- rhombohedral NaYbS2 (sodium ytterbium sulfide) (R-3m, rhombohedral): HSE06 local spin moment on Yb 0.97 μ_B
- β-sodium disulfide (P6_3/mmc, hexagonal): rVV10 unit-cell parameter a 4.462 Å, c lattice constant 10.161 Å [lab value: a = 4.494, c = 10.228 Å (β, Li2O2 type, X-ray diffraction)]
- Rh2S3 (Pbcn): r2SCAN volume 15.8 Å^3/atom [lab value: volume 15.54 Å³/atom (diffraction)]
- pyrite FeS2 (Pa-3): PBE+D3 magnetic moment per atom 0.00 μB/atom
- trigonal Na2SO3 (sodium sulfite) (P-3, trigonal): LAK unit-cell parameter a 5.416 Å, c lattice constant 6.001 Å [lab value: a = 5.459, c = 6.179 Å (single crystal, X-ray diffraction)]
- CeCo3B2 (P6/mmm): PBE volume 11.1 Å^3/atom [lab value: volume 11.23 Å³/atom (diffraction)]
- monoclinic Hg3Se2Br2 (C2/m, monoclinic): LDA unit-cell parameter a 16.938 Å, b-axis length 9.062 Å, c lattice constant 9.909 Å, unit-cell angle β 90.85 ° [lab value: a = 17.529, b = 9.408, c = 9.775 Å (on the paper's own axes)]
- chalcopyrite copper iron sulfide: rev-vdW-DF2 (remark: in its own antiferromagnetic order) magnetic moment per atom 0.00 μB/atom
- RuO2 (P42/mnm): AM05 unit-cell parameter a 4.470 Å, c lattice constant 3.086 Å [lab value: a = 4.51, c = 3.11 Å (tetragonal)]
- orthorhombic CaBi2 intermetallic (Cmcm, orthorhombic): revPBE volume 32.4 Å^3/atom [lab value: volume 30.82 Å³/atom (diffraction)]
- hexagonal Re2C (rhenium carbide) (P6_3/mmc, hexagonal): PBEsol, at 300 K with vibrations, on the crystal relaxed again in that volume 11.4 Å^3/atom
- rhombohedral Li3Al2 intermetallic (R-3m, rhombohedral): PET-MAD (a learned potential that was trained on r2SCAN), at its own relaxed structure and not DFT's formation enthalpy -0.20 eV per atom
- orthorhombic Cs2CdSn3Se8 (cesium cadmium tin selenide) (P2_12_12_1, orthorhombic): PBEsol unit-cell parameter a 7.938 Å, b-axis length 12.633 Å, c lattice constant 18.443 Å [lab value: a = 7.934, b = 12.734, c = 18.539 Å (293 K, diffraction, on the paper's own axes)]
- orthorhombic YbCl2 (ytterbium(II) chloride) (Pbca, orthorhombic): BEEF-vdW formation enthalpy -2.43 eV per atom [lab value: formation enthalpy -800 kJ/mol, or -2.76 eV/atom (298 K)]
- greenockite (cadmium sulfide): B3LYP C33 90.0 GPa, C44 16.8 GPa, C66 18.7 GPa [lab value: C33 93.7 GPa (wurtzite), C44 14.3 GPa (wurtzite, single crystal, isothermal, static bending and torsion), C66 16.05 GPa (hexagonal, single crystal)]
- Tl6SI4 (P4/mnc): HSEsol volume 36.6 Å^3/atom [lab value: volume 36.69 Å³/atom (293 K, diffraction)]